Calculated properties

Lu2YSc3O9 in P3m1 (+3% biaxial strain in the (0001) plane) was studied in PET-MAD-S 1.6 (machine-learned potential), where its E_strained − E_unstrained equals 19.24 meV/atom and its average in-plane stress (tensile positive) equals 8.216 GPa. Within r2SCAN, KNiHfF₇ in Cmcm, No. 63 is found to have a largest on-site spin moment of 1.790 μ_B. Within PBE, V4AlC3 MAX phase in P63/mmc (+1.5% biaxial strain in the (0001) plane) is found to have a lattice strain perpendicular to the (0001) planes of -0.904 %. Within PBEsol, Ba₂SbTaO₆ in R3̄, No. 148 (remark: without LO-TO splitting) is found to have a highest Γ-point phonon frequency of 754 cm⁻¹. Within SevenNet-l3i5 (machine-learned potential), InAlGa₂O₆ in Cm, No. 8 (remark: doubtful: the cell is unstable against strain in DFT) is found to have a K_0 of 98 GPa. K₂PbSnIBr₅ in Pmmm, No. 47 was studied in vdW-DF-C09 (remark: doubtful: it includes the strain energy of another functional's geometry), where its heat of formation equals -1.44 eV per atom. In the lab, RbLaS2 (R-3m) shows an optical gap of 3.84 eV (at room temperature, from photoluminescence excitation spectra, on an Eu-doped single crystal). RbLaS₂ in R3̄m, No. 166 ((0001)-plane biaxial strain: -2%) was studied in WC, where its calculated band gap equals 2.40 eV. MnCoSb₂As₂ in Pm, No. 6 was studied in MACE-MPA-0 (machine-learned potential), where its modulus of rigidity (Hill average) equals 51.40 GPa and its Young's modulus (Voigt–Reuss–Hill average) equals 121.9 GPa. Within PBE, Tb₂Fe₁₇C in C2/m, No. 12 is found to have an average volume per atom of 13.1 Å³/atom. Within PET-OMAD-S (machine-learned potential), ZrTiSi₂ in Pmm2, No. 25 (remark: doubtful) is found to have a modulus of rigidity (Hill average) of 48.89 GPa, a Young's modulus (Voigt–Reuss–Hill average) of 129.7 GPa, a ν (Hill average) of 0.326, a polycrystalline P-wave velocity of 6.072 km/s, an aggregate shear-wave velocity V_S of 3.086 km/s and a Debye temperature derived from elastic moduli of 410.4 K. VNiF in R3m (-2.25% biaxial strain in the (0001) plane, other dimensions held) was studied in LDA, where its calculated band gap equals 0.00 eV. Within PBE, TaNbCo6 in P4/mmm (+3.6% shear strain between [110] and [001]) is found to have a DOS within ~0.2 eV of E_F of 1.020 states/eV per atom, an E_strained − E_unstrained of 8.059 meV/atom and a tangential stress of 5.974 GPa. Within MACE-MPA-0 (machine-learned potential), Sr2PbSnO6 in P4/mmm is found to have a heat of formation of -2.04 eV per atom. Within PET-OMat-S (machine-learned potential), Ta2W3MoN6 in P3m1 (+2% biaxial strain in the (11-20) plane) is found to have an average volume per atom of 12.5 Å³/atom. Within PBE, Ni₄As₃Bi in Pmm2, No. 25 is found to have an average volume per atom of 15.9 Å³/atom. Within HSE06@PBE, CaSrHfZrO₆ in F4̄3m, No. 216 is found to have a calculated smallest valence-to-conduction band gap at the same k-point of 5.402 eV. Within PBE+D3(BJ), gamma-InSe in R3m (-2% uniaxial strain along [0001]) is found to have an average volume per atom of 28.9 Å³/atom. BeZnSeTe in P3m1 was studied in optB88-vdW, where its K_0 equals 57 GPa. D03 Fe3Ga in Fm-3m (no spin) was studied in LDA (VWN), where its DOS within ~0.4 eV of E_F equals 2.038 states/eV per atom. Within PBEsol, CuPt-ordered Ga₂AsSb (uniaxial strain ∥ [0001]: +3%) is found to have an average volume per atom of 26.3 Å³/atom. Within PET-OMAD-S (machine-learned potential), ZrMo3C2N2 in P-3m1 (+3% biaxial strain in the (11-20) plane) is found to have an average volume per atom of 11.1 Å³/atom. Within PET-OMat-S (machine-learned potential), A15 V₃Sn in Pm3̄n, No. 223 ((001)-plane biaxial strain: +1.5%) is found to have an E_strained − E_unstrained of 2.729 meV/atom and an average in-plane stress (tensile positive) of 2.005 GPa. Within PBEsol, Pb₃CGe₂ in P3m1, No. 156 is found to have an average volume per atom of 27.2 Å³/atom. Within GFN1-xTB (tight binding), HfSi₄C₅ in Cm, No. 8 is found to have a wavenumber of the lowest-lying optical phonon at the Brillouin zone centre (negative if imaginary) of 92.57 cm⁻¹. Hg₄SSeTe₂ in P4/mmm, No. 123 (lattice parameters set to Cd₄SSeTe₂ values) was studied in RPBE, where its DOS within ~0.2 eV of E_F equals 0.519 states/eV per atom. CaCdZn₂O₄ in Amm2, No. 38 ((010)-plane biaxial strain: -1.5%) was studied in GW (G₀W₀@PBE), where its calculated band gap equals 1.81 eV. Within MACE-MPA-0 (machine-learned potential), NiVAs2 in Pmn21 is found to have an average volume per atom of 14.9 Å³/atom. Within PBEsol, CsErSe₄ in P4/nbm, No. 125 (uniaxial strain ∥ [001]: +0.8%) (remark: not the ground state) is found to have an average volume per atom of 28.3 Å³/atom. Within LDA, an atomically thin sheet of WTeSe (biaxial in-plane strain ε = +1.5%) is found to have an ionization energy of 5.13 eV. As measured, Ag3SBr (cubic anti-perovskite, Pm-3m) has a band gap of 0.97 eV (film, photothermal deflection spectroscopy). Ag3SBr in R3 was studied in LDA, where its calculated band gap equals 0.54 eV. Within PBEsol, Zn₄Ga₂O₇ in P6₃/mmc, No. 194 (remark: without LO-TO splitting) is found to have a highest Γ-point phonon frequency of 649 cm⁻¹. As measured, unstrained TiSi (Pnma) has a band gap of 0 eV (metallic, no gap). Within PBEsol, TiSi in Cmmm (-0.8% biaxial strain in the (010) plane) is found to have a calculated band gap of 0.00 eV.